DFT results

SrAu2Ge2 [Fmmm] by PET-MAD-S 1.6 (machine-learned potential) -> volume 21.4 Å³ per atom [experiment: SrAu2Ge2 (I4/mmm): volume 21.05 Å³/atom (diffraction)]
Li2GeO3 [Cmc21] by DFT (PBE) (remark: doubtful: it includes the strain energy of another functional's geometry) -> energy of formation -1.93 eV per atom
Nb4C3 [R-3m], O substituting for C (site 2 of 2), 1 in 12 by DFT (PBE) (remark: doubtful: the average over energy may be far from the value at the Fermi level itself, and can even change the other way) -> density of states within about 0.4 eV of the Fermi level 0.355 states/eV per atom
Hf2AuAl3 [R-3m], neutral Hf-on-Al antisite, 24-atom cell, from the pure elements by DFT-LDA -> defect formation energy 1.24 eV
Ti2WMoSi4 [Pmm2], under +1.5% of biaxial strain in the (001) plane (on the ordered crystal's own axes) by DFT (PBEsol) -> density of states within about 0.4 eV of the Fermi level 0.449 states/eV per atom
TiWCN [P3m1] by SevenNet-l3i5 (machine-learned potential) -> elastic constant C44 118.0 GPa, Poisson's ratio (Hill average) 0.328
β-zirconium nitride chloride, isolated sheet, 2-layer slab by DFT-LDA -> cleavage energy 0.15 J/m²
Y₂ZnHg [No. 225] by revPBE -> calculated band gap 0.00 eV